{"formula": "ordered Hg0.75Zn0.25Se", "sg": "Amm2, no. 38", "xc": "Stillinger-Weber (force field)", "Voigt–Reuss–Hill shear modulus [GPa]": 21.16, "Young's modulus (Voigt–Reuss–Hill average) [GPa]": 56.34, "polycrystalline Poisson's ratio ν (Hill average)": 0.332, "longitudinal acoustic velocity (polycrystalline average) [km/s]": 3.315, "shear sound speed (polycrystalline) [km/s]": 1.664, "Debye temperature from elastic wave velocities [K]": 185.9}
{"formula": "RhTeBr", "sg": "P3m1, no. 156", "xc": "BEEF-vdW", "Voigt–Reuss–Hill shear modulus [GPa]": 9.79, "Young's modulus (Voigt–Reuss–Hill average) [GPa]": 25.08, "single-crystal elastic constant C11 [GPa]": 75.42, "single-crystal elastic constant C12 [GPa]": 24.82, "single-crystal elastic constant C13 [GPa]": 6.32}
{"formula": "Tl4WO5", "sg": "I4, no. 79", "xc": "SevenNet-l3i5 (machine-learned potential)", "remark": "doubtful", "Voigt–Reuss–Hill shear modulus [GPa]": 17.07, "Young's modulus (Voigt–Reuss–Hill average) [GPa]": 42.58, "single-crystal elastic constant C11 [GPa]": 36.38, "single-crystal elastic constant C12 [GPa]": 10.64, "single-crystal elastic constant C13 [GPa]": 17.64, "single-crystal elastic constant C33 [GPa]": 131.2}
{"formula": "FePtNi2", "sg": "P4/mmm", "xc": "EAM (force field)", "Voigt–Reuss–Hill shear modulus [GPa]": 57.09, "Young's modulus (Voigt–Reuss–Hill average) [GPa]": 155.8, "single-crystal elastic constant C11 [GPa]": 231.6, "single-crystal elastic constant C12 [GPa]": 175.9, "single-crystal elastic constant C13 [GPa]": 174.2, "single-crystal elastic constant C33 [GPa]": 216.5}
{"formula": "SrNiCuSi", "sg": "R3m, no. 160", "xc": "SevenNet-l3i5 (machine-learned potential)", "Voigt–Reuss–Hill shear modulus [GPa]": 27.65, "Young's modulus (Voigt–Reuss–Hill average) [GPa]": 72.51, "single-crystal elastic constant C11 [GPa]": 137.2, "single-crystal elastic constant C12 [GPa]": 55.49, "single-crystal elastic constant C13 [GPa]": 31.74, "single-crystal elastic constant C33 [GPa]": 87.18}
{"formula": "FeSi2", "sg": "Cmce", "measured": "Young's modulus = 205 GPa", "xc": "PBEsol", "Voigt–Reuss–Hill shear modulus [GPa]": 137.3, "Young's modulus (Voigt–Reuss–Hill average) [GPa]": 333.6, "polycrystalline Poisson's ratio ν (Hill average)": 0.215, "longitudinal acoustic velocity (polycrystalline average) [km/s]": 8.614, "shear sound speed (polycrystalline) [km/s]": 5.191}
{"formula": "KTlCl2", "sg": "R-3m, no. 166", "xc": "N12", "Voigt–Reuss–Hill shear modulus [GPa]": 7.95, "Young's modulus (Voigt–Reuss–Hill average) [GPa]": 20.84, "single-crystal elastic constant C11 [GPa]": 28.23, "single-crystal elastic constant C12 [GPa]": 10.98, "single-crystal elastic constant C13 [GPa]": 15.18}
{"formula": "HfTeSe4", "sg": "C2/m", "xc": "PET-MAD-S 1.6+D3(BJ) (machine-learned potential)", "Voigt–Reuss–Hill shear modulus [GPa]": 17.37, "Young's modulus (Voigt–Reuss–Hill average) [GPa]": 42.86, "polycrystalline Poisson's ratio ν (Hill average)": 0.233}
{"formula": "ZnInGaSe2Te2", "sg": "C2, no. 5", "xc": "PET-OMat-S (machine-learned potential)", "Voigt–Reuss–Hill shear modulus [GPa]": 17.33, "Young's modulus (Voigt–Reuss–Hill average) [GPa]": 43.38, "polycrystalline Poisson's ratio ν (Hill average)": 0.252, "longitudinal acoustic velocity (polycrystalline average) [km/s]": 3.175, "shear sound speed (polycrystalline) [km/s]": 1.829, "Debye temperature from elastic wave velocities [K]": 193.8}
{"formula": "U3Si2B2", "sg": "I4/mmm, no. 139", "xc": "MACE-MPA-0 (machine-learned potential)", "Voigt–Reuss–Hill shear modulus [GPa]": 44.25, "Young's modulus (Voigt–Reuss–Hill average) [GPa]": 113.1, "single-crystal elastic constant C11 [GPa]": 185.7, "single-crystal elastic constant C12 [GPa]": 139.9, "single-crystal elastic constant C13 [GPa]": 45.17, "single-crystal elastic constant C33 [GPa]": 75.16}
{"formula": "Ca2HgO3", "sg": "Immm, no. 71", "xc": "r2SCAN", "Voigt–Reuss–Hill shear modulus [GPa]": 30.99, "Young's modulus (Voigt–Reuss–Hill average) [GPa]": 85.56, "polycrystalline Poisson's ratio ν (Hill average)": 0.381, "longitudinal acoustic velocity (polycrystalline average) [km/s]": 4.962, "shear sound speed (polycrystalline) [km/s]": 2.179}
{"formula": "BaSnHf2O6", "sg": "Pmm2, no. 25", "xc": "SevenNet-l3i5 (machine-learned potential)", "Voigt–Reuss–Hill shear modulus [GPa]": 43.55, "Young's modulus (Voigt–Reuss–Hill average) [GPa]": 118.1, "polycrystalline Poisson's ratio ν (Hill average)": 0.356, "longitudinal acoustic velocity (polycrystalline average) [km/s]": 4.937, "shear sound speed (polycrystalline) [km/s]": 2.334, "Debye temperature from elastic wave velocities [K]": 319.0}
{"formula": "Co3In2", "sg": "P4/mmm, no. 123", "xc": "MACE-MPA-0 (machine-learned potential)", "Voigt–Reuss–Hill shear modulus [GPa]": 53.78, "Young's modulus (Voigt–Reuss–Hill average) [GPa]": 142.1, "single-crystal elastic constant C11 [GPa]": 168.2, "single-crystal elastic constant C12 [GPa]": 119.2, "single-crystal elastic constant C13 [GPa]": 113.3, "single-crystal elastic constant C33 [GPa]": 163.4}
{"formula": "NbC", "sg": "Fm-3m, no. 225", "case": "in the unit cell of HfC", "measured": "unstrained NbC (Fm-3m): shear modulus = 198 GPa (room-temperature experiment of Brown et al. 1966), Young's modulus = 580 GPa; unstrained NbC (fcc, Fm-3m): Poisson's ratio = 0.21; unstrained NbC (rock salt, Fm-3m): C11 = 620 GPa (single crystal), C12 = 200 GPa (single crystal), C44 = 150 GPa (single crystal)", "xc": "MACE-MPA-0 (machine-learned potential)", "Voigt–Reuss–Hill shear modulus [GPa]": 131.0, "Young's modulus (Voigt–Reuss–Hill average) [GPa]": 320.8, "single-crystal elastic constant C11 [GPa]": 378.9, "single-crystal elastic constant C12 [GPa]": 101.5, "single-crystal elastic constant C44 [GPa]": 126.1, "polycrystalline Poisson's ratio ν (Hill average)": 0.224}
{"formula": "Ag2CdSnSTe3", "sg": "Cc", "xc": "r2SCAN", "Voigt–Reuss–Hill shear modulus [GPa]": 13.21, "Young's modulus (Voigt–Reuss–Hill average) [GPa]": 35.89, "polycrystalline Poisson's ratio ν (Hill average)": 0.358, "longitudinal acoustic velocity (polycrystalline average) [km/s]": 3.235, "shear sound speed (polycrystalline) [km/s]": 1.522}
{"formula": "Ga2SbBi", "sg": "P-4m2, no. 115", "xc": "r2SCAN", "Voigt–Reuss–Hill shear modulus [GPa]": 28.07, "Young's modulus (Voigt–Reuss–Hill average) [GPa]": 70.36, "single-crystal elastic constant C11 [GPa]": 88.82, "single-crystal elastic constant C12 [GPa]": 19.29, "single-crystal elastic constant C13 [GPa]": 34.28, "single-crystal elastic constant C33 [GPa]": 74.72}
{"formula": "Ge3SeTe2", "sg": "Immm, no. 71", "xc": "AM05", "Voigt–Reuss–Hill shear modulus [GPa]": 40.96, "Young's modulus (Voigt–Reuss–Hill average) [GPa]": 97.12, "polycrystalline Poisson's ratio ν (Hill average)": 0.186, "longitudinal acoustic velocity (polycrystalline average) [km/s]": 4.184, "shear sound speed (polycrystalline) [km/s]": 2.600}
{"formula": "CaScAu2Ge2", "sg": "P-3m1, no. 164", "xc": "MACE-MPA-0 (machine-learned potential)", "Voigt–Reuss–Hill shear modulus [GPa]": 34.78, "Young's modulus (Voigt–Reuss–Hill average) [GPa]": 89.68, "single-crystal elastic constant C11 [GPa]": 156.5, "single-crystal elastic constant C12 [GPa]": 76.10, "single-crystal elastic constant C13 [GPa]": 34.72, "single-crystal elastic constant C33 [GPa]": 83.84}
{"formula": "Zr2Ag2Mg3Sn", "sg": "Fmmm, no. 69", "xc": "SevenNet-0 (machine-learned potential)", "Voigt–Reuss–Hill shear modulus [GPa]": 22.72, "Young's modulus (Voigt–Reuss–Hill average) [GPa]": 62.06, "polycrystalline Poisson's ratio ν (Hill average)": 0.366, "longitudinal acoustic velocity (polycrystalline average) [km/s]": 4.264, "shear sound speed (polycrystalline) [km/s]": 1.961, "Debye temperature from elastic wave velocities [K]": 239.5}
{"formula": "SrTlO6I", "sg": "P312, no. 149", "xc": "r2SCAN", "Voigt–Reuss–Hill shear modulus [GPa]": 35.54, "Young's modulus (Voigt–Reuss–Hill average) [GPa]": 93.58, "single-crystal elastic constant C11 [GPa]": 178.3, "single-crystal elastic constant C12 [GPa]": 105.5, "single-crystal elastic constant C13 [GPa]": 48.60}
{"formula": "BaPbO2", "sg": "P4/mmm", "case": "on the lattice of BaCaO2", "xc": "LDA", "Voigt–Reuss–Hill shear modulus [GPa]": 46.10, "Young's modulus (Voigt–Reuss–Hill average) [GPa]": 124.2, "single-crystal elastic constant C11 [GPa]": 190.8, "single-crystal elastic constant C12 [GPa]": 140.8, "single-crystal elastic constant C13 [GPa]": 73.31}
{"formula": "Mn5CoPd3Pt", "sg": "P4mm, no. 99", "xc": "MACE-MPA-0 (machine-learned potential)", "Voigt–Reuss–Hill shear modulus [GPa]": 51.82, "Young's modulus (Voigt–Reuss–Hill average) [GPa]": 140.1, "polycrystalline Poisson's ratio ν (Hill average)": 0.352, "longitudinal acoustic velocity (polycrystalline average) [km/s]": 4.851, "shear sound speed (polycrystalline) [km/s]": 2.317, "Debye temperature from elastic wave velocities [K]": 317.5}
{"formula": "FeNiSb", "sg": "P-62m, no. 189", "xc": "MACE-MPA-0 (machine-learned potential)", "remark": "not the ground state", "Voigt–Reuss–Hill shear modulus [GPa]": 22.49, "Young's modulus (Voigt–Reuss–Hill average) [GPa]": 63.30, "single-crystal elastic constant C11 [GPa]": 159.5, "single-crystal elastic constant C12 [GPa]": 104.0, "single-crystal elastic constant C13 [GPa]": 83.04, "single-crystal elastic constant C33 [GPa]": 163.8}
{"formula": "CsNbS2", "sg": "P-6m2, no. 187", "xc": "vdW-DF-C09", "Voigt–Reuss–Hill shear modulus [GPa]": 49.44, "Young's modulus (Voigt–Reuss–Hill average) [GPa]": 123.3, "single-crystal elastic constant C11 [GPa]": 141.9, "single-crystal elastic constant C12 [GPa]": 53.26, "single-crystal elastic constant C13 [GPa]": 36.51}